Computed values

At the DFT-PBEsol level, the (001) surface of Cr (Im-3m) (12.7 Å film) (remark: doubtful) shows a vacuum work function of 3.78 eV. In the lab, Cr (Im-3m) shows a work function of 4.5 eV (in vacuum).

According to revPBE, a (0001)-oriented surface of hcp copper (6.4-Å-thick slab) has a vacuum work function of 4.65 eV. When Cu (Fm-3m) is measured, the work function is 4.46 eV (mean of literature values, contact potential).

According to DFT-PBE, a (100)-oriented surface of orthorhombic RuSeTe (Pmn2_1) (3.9-Å-thick slab) has a vacuum work function of 4.77 eV.

According to PBE+D3, a (100)-oriented surface of tetragonal intermetallic Hg2In (I4/mmm) (3.7-Å-thick slab) has a vacuum work function of 3.79 eV.

According to DFT-PBEsol, a (100)-oriented surface of tetragonal Si3C2Ge (I-4m2) (9.8-Å-thick slab) has a vacuum work function of 4.43 eV.

At the DFT-PBE level, an antimony-on-sulfur substitution in a sheet of HfS2 (hafnium disulfide) (doped with 12.5% antimony) shows a vacuum work function of 5.57 eV.

At the vdW-DF-C09 level, the (001) surface of LaGa2 (Imma) (4.2 Å film) shows a vacuum work function of 2.53 eV.

According to PBE+D3(BJ), a sheet of V2PAsS6 (Cm) (2 layers) (remark: doubtful) has a vacuum work function of 4.98 eV.

At the RPBE level, a (010)-oriented surface of monoclinic GeSn2N4 (P2_1/m) (5.0-Å-thick slab) shows a vacuum work function of 5.38 eV.

At the DFT-PBE level, a (001)-oriented surface of MnP-type chromium phosphide (Pnma) (11.9-Å-thick slab) (remark: doubtful) shows a vacuum work function of 4.95 eV.

At the SCAN level, an atomically thin sheet of hexagonal NbSe2 (niobium diselenide) (P6_3/mmc) (layer count 4) shows a vacuum work function of 5.67 eV. Experimentally, NbSe2 (P63/mmc) has a work function of 5.9 eV.

According to DFT-PBEsol, the (11-20) surface of RhPt (R-3m) (6.8 Å film) has a vacuum work function of 5.00 eV.

At the rSCAN level, a (10-10)-oriented surface of trigonal intermetallic Pt2Al3 (P-3m1) (3.6-Å-thick slab) shows a vacuum work function of 4.70 eV.

At the DFT-PBEsol level, a (100)-oriented surface of orthorhombic Hf2Mo2CN (Cmmm) (7.0-Å-thick slab) shows a vacuum work function of 3.78 eV.

At the revPBE level, a (101)-oriented surface of L10 NiPt (17.4-Å-thick slab) shows a vacuum work function of 5.13 eV.

According to r2SCAN+rVV10, a (001)-oriented surface of CrB-type nickel monoboride (7.5-Å-thick slab) has a vacuum work function of 5.24 eV.